First-principles data

RS-DDH gives AgAlS2 in P3m1 a calculated largest gap near E_F of 2.849 eV and a calculated energy separation between the highest filled and lowest empty states of 2.849 eV. Experiment gives AgAlS2 (chalcopyrite, I-42d) a band gap of 3.13 eV.
RS-DDH gives MgInAlTe₄ in I4̄, tetragonal a calculated largest gap near E_F of 2.168 eV and a calculated energy separation between the highest filled and lowest empty states of 2.168 eV.
vdW-DF3-opt2 predicts that MgTe in R-3m has a calculated largest gap near E_F of 2.115 eV and a calculated energy separation between the highest filled and lowest empty states of 2.115 eV. Experimentally, MgTe (F-43m) has a band gap of 3.6 eV.
LDA predicts that ullmannite-type IrSbSe in P2₁3, cubic has a calculated largest gap near E_F of 1.118 eV and a calculated energy separation between the highest filled and lowest empty states of 1.118 eV.
HSE06 predicts that neutral V_Mg in MgZn₂Se₃ in I4̄m2, tetragonal (30-atom cell) has a calculated largest gap near E_F of 2.092 eV, a calculated energy separation between the highest filled and lowest empty states of 0.095 eV, a total magnetization of the cell of 2 μ_B and a largest local spin magnetic moment μ_spin of 0.273 μ_B.
GW (G0W0 from r²SCAN) gives PdTe₂O₅ in C2/c, monoclinic a calculated largest gap near E_F of 2.382 eV and a calculated energy separation between the highest filled and lowest empty states of 2.382 eV.
GAM gives CaV2O6 in C2/m a calculated largest gap near E_F of 2.691 eV and a calculated energy separation between the highest filled and lowest empty states of 2.691 eV.
HSE06 predicts that neutral V_Sn (site 1 of 3) in Pb₅Sn₃SeTe₇ in Cm, monoclinic (48-atom cell) has a calculated largest gap near E_F of 0.797 eV and a calculated energy separation between the highest filled and lowest empty states of 0.000 eV.
LAK gives a neutral Sr vacancy in Sr2AlSbO6 in Fm-3m (40-atom cell) a calculated largest gap near E_F of 3.325 eV and a calculated energy separation between the highest filled and lowest empty states of 0.000 eV.
r2SCAN gives As_Bi (site 1 of 4) in Bi₃O₅ in P1̄, triclinic (1 in 12) a calculated largest gap near E_F of 1.511 eV and a calculated energy separation between the highest filled and lowest empty states of 1.511 eV.
HSE06 predicts that Nb_Ag in AgGaTe₂ in I4̄2d, tetragonal (12.5% Nb) has a calculated largest gap near E_F of 0.622 eV and a calculated energy separation between the highest filled and lowest empty states of 0.085 eV. As measured, undoped AgGaTe2 (chalcopyrite, I-42d) has a band gap of 1.35 eV.
HSE06 predicts that neutral V_Se (6-fold site) in La₂Se₃ in P2₁/m, monoclinic (30-atom cell) (remark: doubtful: a label or description may not fit the structure that was computed) has a calculated largest gap near E_F of 1.238 eV. Experiment gives undoped La2Se3 (I-43d) a band gap of 2.3 eV.
r²SCAN+D3(BJ)-ATM gives Cd_Ag (site 3 of 4) in Ag₂WO₄ in Pnnm, orthorhombic (1 in 16) a calculated largest gap near E_F of 1.487 eV and a calculated energy separation between the highest filled and lowest empty states of 0.000 eV. In experiments on undoped Ag2WO4 (Fd-3m), the band gap is 3.21 eV (powder, diffuse reflectance).
AM05 predicts that Cl_O (site 3 of 3) in Sr₂YSbO₆ in P2₁/c, monoclinic (1 in 24) has a calculated largest gap near E_F of 2.885 eV and a calculated energy separation between the highest filled and lowest empty states of 0.000 eV.
HSE06 gives Ge_Cu (site 1 of 2) in kesterite Cu₂ZnSnSe₄ (1 in 8) a calculated largest gap near E_F of 0.264 eV and a calculated energy separation between the highest filled and lowest empty states of 0.000 eV. As measured, undoped Cu2ZnSnSe4 (I-4) has a band gap of 1.0 eV (direct).
RS-DDH gives Ti2Pd2GaBi in I-42d a calculated largest gap near E_F of 0.597 eV and a calculated energy separation between the highest filled and lowest empty states of 0.597 eV.
HSE06 gives Sb_Al in RuAl₂ in I4/mmm, tetragonal (1 in 32) a calculated largest gap near E_F of 0.395 eV and a calculated energy separation between the highest filled and lowest empty states of 0.000 eV. Experiment gives undoped RuAl2 (Fddd) a band gap of 0.3 eV (polycrystal, 95% dense, Arrhenius fit of resistivity above 500 K).
HSE06 gives Sn_Ag (3-fold site) in Ag₄TeO₄S in P2₁3, cubic (1 in 16) a calculated largest gap near E_F of 1.733 eV and a calculated energy separation between the highest filled and lowest empty states of 0.000 eV.
r2SCAN gives neutral V_O (next to 4 Ca) in Ca₂Sb₂O₇ in Fd3̄m, cubic (44-atom cell) a calculated largest gap near E_F of 1.369 eV. Experiment gives undoped Ca2Sb2O7 (weberite, Imma) a band gap of 3.9 eV.
r2SCAN gives Ir_Mg in wurtzite MgSe (6.25% Ir) a calculated largest gap near E_F of 1.373 eV and a calculated energy separation between the highest filled and lowest empty states of 1.373 eV. In experiments on undoped MgSe (zinc blende, F-43m), the band gap is 4.05 eV (300 K).
DD-RSH-CAM predicts that As_N in GaAl₃N₄ in I4̄2m, tetragonal (1 in 20) has a calculated largest gap near E_F of 3.981 eV and a calculated energy separation between the highest filled and lowest empty states of 3.981 eV. Measurements on GaAl3N4 (alloy, P63mc) find a band gap of 5.2 eV (film, doped, 295 K, photoluminescence).
HSE06 gives Tl₂Cu₂ZrS₄ in C2/m, monoclinic a calculated largest gap near E_F of 1.055 eV and a calculated energy separation between the highest filled and lowest empty states of 1.055 eV.
HSE06 gives neutral In_Ga in famatinite-type In₃GaAs₄ in I4̄2m, tetragonal (32-atom cell) a calculated largest gap near E_F of 0.589 eV and a calculated energy separation between the highest filled and lowest empty states of 0.589 eV. In experiments on undoped In3GaAs4 (alloy, F-43m), the band gap is 0.57 eV (13 K, photoluminescence).
M06-HF predicts that CuAu-ordered CuInS₂ has a calculated largest gap near E_F of 6.703 eV and a calculated energy separation between the highest filled and lowest empty states of 6.703 eV. Measurements on CuInS2 (chalcopyrite) find a band gap of 1.5 eV (direct, rounded value).